AlScLi2O4 (R-3m, no. 166) was studied in DFT-r2SCAN, where its formation energy equals -2.88 eV per atom.
Within DFT-PBEsol, In7P2As3Sb2 (R3m, no. 160) (+1% [0001] uniaxial strain) is found to have a volume of 29.3 Å³ per atom.
C14H24Ge2 (C2/m) was studied in HSE06+D3, where its lattice constant a equals 14.11 Å, its lattice constant b equals 10.60 Å, its lattice constant c equals 5.617 Å, its density equals 1.398 g/cm³, its mean distance to the nearest neighbour equals 1.136 Å and its β of the conventional cell equals 107.3 °.
Within PET-OMat-S (machine-learned potential), PdIn2F5 (P4/mmm) (+2% biaxial strain in the (001) plane, other dimensions held) is found to have an energy relative to the unstrained cell of 1.837 meV/atom and a mean in-plane stress, positive in tension of 0.705 GPa.
Within DFT-r2SCAN, ReRb2CsO4 (P-421m, no. 113) is found to have a volume of 22.2 Å³ per atom.
orthorhombic bismuth iron oxide was studied in DFT-HSE06 (remark: not the ground state), where its calculated band gap equals 1.99 eV.
CuPt6Zr (P4/mmm, no. 123) (under an applied pressure of 8 GPa) was studied in DFT-r2SCAN, where its change in volume equals -3.030 %.
Within DFT-PBEsol, BaCaAl2O5 (Cm) (on the lattice of SrCaAl2O5) is found to have an electron effective mass of 0.49 electron masses.
Within PET-OMAD-S+D3(BJ) (machine-learned potential), HfS2Br2 (C2/m, no. 12) is found to have a shear modulus (Hill average) of 16.44 GPa, a Young's modulus (Hill average) of 41.23 GPa and a Poisson's ratio (Hill average) of 0.254.
Within DFT (LDA), C9H7P3 (P-1, no. 2) (keeping the C9H7As3 lattice) is found to have a calculated band gap of 1.02 eV.
InCdRbI4Br2 (C2, no. 5) (-1.5% equibiaxial strain in (001)) was studied in vdW-DF2, where its energy relative to the unstrained cell equals 1.480 meV/atom and its mean in-plane stress, positive in tension equals -0.347 GPa.
Cu4AgPt3 (Pmm2, no. 25) was studied in rVV10, where its density of states within about 0.2 eV of the Fermi level equals 0.495 states/eV per atom.
Au3Ag4Co2In3 (P3m1) was studied in DFT-r2SCAN, where its magnetic moment equals 0.31 μB per atom.
Within DFT-r2SCAN, MoRaF6 (R-3m, no. 166) is found to have a magnetic moment of 0.25 μB per atom.
GaAl2PAs2 (Imm2, no. 44) (sheared by +4.5% between the [100] and [001] axes) was studied in DFT-PBEsol (remark: doubtful: the differences between the cells may be largely numerical noise or rounding), where its electron effective mass equals 0.32 electron masses.
Zn3Hg2PbSe6 (Pmm2, no. 25) was studied in SCAN+rVV10, where its onset of strong absorption (10 per μm) equals 1.863 eV, its reflectance at 589 nm equals 32.24 %, its refractive index at 589 nm equals 3.376, its extinction coefficient at 589 nm equals 0.884, its refractive index at 193 nm equals 1.783 and its extinction coefficient at 193 nm equals 1.759.
As measured, Cs2UO2Cl4 (C2/m) has a = 11.929, b = 7.704, c = 5.816 Å (X-ray diffraction, on the paper's own axes). Within DFT-r2SCAN, Cs2UO2Cl4 (caesium uranyl chloride) (C2/m, no. 12) (+3% equibiaxial strain in (010)) is found to have a lattice constant a of 12.37 Å, a lattice constant b of 7.550 Å, a lattice constant c of 6.055 Å, a density of 4.056 g/cm³, a mean distance to the nearest neighbour of 2.548 Å and a shortest distance from Cs to its first shell of neighbours of 3.430 Å.
orthorhombic perovskite bismuth indate (Pna21, no. 33) (under biaxial strain of +2.25% in the (100) plane, other dimensions fixed) was studied in DFT-r2SCAN, where its onset of strong absorption (10 per μm) equals 3.564 eV, its reflectance at 589 nm equals 17.70 %, its refractive index at 589 nm equals 2.453, its extinction coefficient at 589 nm equals 0.000, its refractive index at 193 nm equals 1.935 and its extinction coefficient at 193 nm equals 1.452.
NpAlGa (P6/mmm) (+1.2% biaxial strain in the (0001) plane) was studied in PET-OMat-S (machine-learned potential), where its energy relative to the unstrained cell equals 2.481 meV/atom and its mean in-plane stress, positive in tension equals 1.747 GPa.
Within DFT-r2SCAN, Zr3Ir2RhAl3 (P-62m) is found to have a volume of 17.2 Å³ per atom.
Within DFT-PBEsol, Sc3InO6 (Cm, no. 8) (keeping the InGa3O6 lattice) (remark: doubtful) is found to have an electron effective mass of 0.78 electron masses.
Within SevenNet-l3i5 (machine-learned potential), SrTiSb (I4/mmm) (remark: doubtful: it relaxed to a cell whose proportions differ from the given one's by over 8%) is found to have a volume of 30.4 Å³ per atom.
CuBaTeO6 (P312, no. 149) was studied in DFT-PBEsol, where its volume equals 14.6 Å³ per atom.
Al2TeS4 (C2/m, no. 12) (sheared by +3% between the [010] and [100] axes) was studied in DSH, where its calculated smallest direct gap equals 3.108 eV.